Measurements on ReSi (P213) find a = 4.775 Å (powder). Calculations on ReSi (space group P213) with rVV10 yield a cell parameter a of 4.832 Å.
When Ba2YTaO6 (Fm-3m) is measured, a = 8.435 Å (diffraction). With HSEsol, we obtain for Ba2YTaO6 (space group Fm-3m) a cell parameter a of 8.378 Å.
In experiments on CdTbCsSe3 (Cmcm), a = 4.261, b = 15.832, c = 11.11 Å (153 K, diffraction, on the paper's own axes). With r2SCAN+D4, we obtain for CdTbCsSe3 (space group Cmcm, No. 63) a cell parameter a of 4.267 Å, a b of 15.977 Å and a unit-cell parameter c of 11.131 Å.
Experiment gives Ag2PdO2 (Immm) a = 3.008 Å (X-ray powder diffraction, on the paper's own axes). With revTPSS, we obtain for Ag2PdO2 (space group Immm) a cell parameter a of 2.966 Å, a b of 4.549 Å and a unit-cell parameter c of 9.875 Å.
Experiment gives Fe2B2O5 (P-1) a = 3.231, b = 6.157, c = 9.355 Å (single crystal, single-crystal diffraction, on the paper's own axes). Calculations on Fe2B2O5 (space group P-1, No. 2) with r2SCAN0 yield a cell parameter a of 3.244 Å, a b of 6.103 Å, a unit-cell parameter c of 9.326 Å, an α of 104.23 °, a β angle of 90.63 ° and a unit-cell parameter γ of 91.77 °.
In experiments on CdS (F-43m), a = 5.825 Å (zincblende, 298 K). Calculations on zinc-blende CdS (space group F-43m, No. 216) with MS2 yield a cell parameter a of 5.867 Å.
Experimentally, Ti4BaO9 (Pmmn) has a = 3.794, b = 14.527, c = 6.293 Å (on the paper's own axes). With HSE06+D3, we obtain for Ti4BaO9 (space group Pmmn, No. 59) a cell parameter a of 3.753 Å, a b of 14.414 Å and a unit-cell parameter c of 6.249 Å.
As measured, HgCl2 (Pnma) has a = 12.735, b = 5.963, c = 4.325 Å (diffraction, on the paper's own axes). Calculations on HgCl2 (space group Pnma) with optB86b-vdW yield a cell parameter a of 12.639 Å, a b of 5.998 Å and a unit-cell parameter c of 4.298 Å.
When ZnBi2B2O7 (Pba2) is measured, a = 10.823, b = 11.016, c = 4.884 Å (293 K, diffraction, on the paper's own axes). Calculations on ZnBi2B2O7 (space group Pba2, No. 32) with DFT (r2SCAN) yield a cell parameter a of 10.837 Å, a b of 11.008 Å and a unit-cell parameter c of 4.905 Å.
Experiment gives PbSiO3 (P2/c) a = 11.195, b = 7.037 Å (single crystal, single-crystal X-ray diffraction, on the paper's own axes). Calculations on alamosite (PbSiO3) with rev-vdW-DF2 yield a cell parameter a of 11.239 Å, a b of 7.068 Å, a unit-cell parameter c of 13.044 Å and a β angle of 119.45 °.
In experiments on Hf (P63/mmc), a = 3.2, c = 5.06 Å (hexagonal). Calculations on hcp Hf (space group P63/mmc, No. 194) with PBE+D3 yield a cell parameter a of 3.170 Å and a unit-cell parameter c of 5.018 Å.
In experiments on B4C (R-3m), a = 5.6, c = 12.086 Å. Calculations on rhombohedral B4C (space group R-3m) with SCAN yield a cell parameter a of 5.620 Å and a unit-cell parameter c of 12.048 Å.
Experimentally, MnO (Fm-3m) has a = 4.44 Å (NaCl type, 298 K). With RPBE, we obtain for rock-salt MnO a cell parameter a of 4.489 Å.
Experiment gives BaClF (P4/nmm) a = 4.416, c = 7.248 Å (diffraction). With rev-vdW-DF2, we obtain for matlockite-type BaClF (space group P4/nmm, No. 129) a cell parameter a of 4.377 Å and a unit-cell parameter c of 7.231 Å.
Measurements on CrSmO3 (Pnma) find a = 3.86 Å (perovskite, pseudocubic cell, on the paper's own axes). Calculations on perovskite CrSmO3 with r2SCAN+D3 yield a cell parameter a of 5.507 Å, a b of 7.617 Å and a unit-cell parameter c of 5.330 Å.
In experiments on Mg3Al2Si3O12 (Ia-3d), a = 11.459 Å (pyrope). Calculations on Mg3Al2Si3O12 (space group Ia-3d) with r2SCAN0 yield a cell parameter a of 11.379 Å.
As measured, Tl2TeI6 (P21/c) has a = 7.765, b = 8.174, c = 13.756 Å (X-ray powder diffraction, on the paper's own axes). With DFT (LDA), we obtain for Tl2TeI6 (space group P21/c, No. 14) a cell parameter a of 7.421 Å, a b of 8.183 Å, a unit-cell parameter c of 13.064 Å and a β angle of 123.87 °.
Experiment gives RuSr2O4 (I4/mmm) a = 3.87, c = 12.74 Å (K2NiF4 type). With SCAN, we obtain for layered perovskite RuSr2O4 (space group I4/mmm, No. 139) a cell parameter a of 3.882 Å and a unit-cell parameter c of 12.655 Å.
Calculations on inverse spinel Fe2CuO4 (space group Imma, No. 74) with DFT (LDA) yield a cell parameter a of 5.467 Å, a b of 5.638 Å and a unit-cell parameter c of 8.447 Å.
Experiment gives Cr2CdS4 (Fd-3m) a = 10.247 Å (cubic spinel, 300 K, X-ray diffraction). With PBE+D3, we obtain for Cr2CdS4 thiospinel (remark: D3 may have made this false) a cell parameter a of 10.175 Å.
Measurements on CdSb (Pbca) find a = 6.47 Å (300 K, on the paper's own axes). With AM05, we obtain for CdSb (space group Pbca) a cell parameter a of 6.464 Å, a b of 8.248 Å and a unit-cell parameter c of 8.590 Å.
Measurements on LiGaSe2 (Pna21) find a = 6.832, b = 8.237, c = 6.535 Å (diffraction, on the paper's own axes). With LAK, we obtain for LiGaSe2 (space group Pna21) a cell parameter a of 6.960 Å, a b of 8.348 Å and a unit-cell parameter c of 6.681 Å.
In experiments on LiMgPO4 (Pnma), a = 10.147, b = 5.909, c = 4.692 Å (diffraction, on the paper's own axes). With DFT (PBE), we obtain for LiMgPO4 (space group Pnma) a cell parameter a of 10.258 Å, a b of 5.969 Å and a unit-cell parameter c of 4.735 Å.
With optB86b-vdW, we obtain for Ba3ThSe7 (space group Imm2) a cell parameter a of 5.811 Å, a b of 12.446 Å and a unit-cell parameter c of 9.508 Å.
Experiment gives TaSi2 (P6422) a = 4.783 Å (CrSi2 type). With revTPSS, we obtain for C40 TaSi2 (space group P6422, No. 181) a cell parameter a of 4.749 Å and a unit-cell parameter c of 6.556 Å.
Experiment gives BaB6 (Pm-3m) a = 4.262 Å (D2_1). With HSE06+D3, we obtain for BaB6 (space group Pm-3m, No. 221) a cell parameter a of 4.218 Å.
Experimentally, CsCl (Pm-3m) has a = 4.11 Å (CsCl type, 298 K). Calculations on B2 CsCl with AM05 yield a cell parameter a of 4.158 Å.
Experiment gives Fe2BaSe3 (Pnma) a = 11.94, b = 5.444, c = 9.174 Å (orthorhombic, double chains of edge-sharing FeSe4 tetrahedra, Pnma setting, powder XRD, on the paper's own axes). With vdW-DF-cx, we obtain for Fe2BaSe3 (space group Pnma, No. 62) a cell parameter a of 11.418 Å, a b of 5.331 Å and a unit-cell parameter c of 8.978 Å.
Experiment gives SmRh2 (Fd-3m) a = 7.539 Å (MgCu2 type). Calculations on SmRh2 (space group Fd-3m) with vdW-DF3-opt2 yield a cell parameter a of 7.544 Å.
Experiment gives FeSe2 (Pnnm) a = 4.8 Å (oP6, on the paper's own axes). With vdW-DF2, we obtain for marcasite-type FeSe2 (space group Pnnm) a cell parameter a of 5.021 Å, a b of 6.019 Å and a unit-cell parameter c of 3.729 Å.
When Ag (Fm-3m) is measured, a = 4.09 Å (fcc, 300 K, derived from recommended density). With SCAN, we obtain for Ag (space group Fm-3m, No. 225) a cell parameter a of 4.085 Å.
Experimentally, SnNiTi (F-43m) has a = 5.941 Å (quoted from Jeitschko). With r2SCAN+D3, we obtain for half-Heusler SnNiTi (space group F-43m, No. 216) a cell parameter a of 5.874 Å.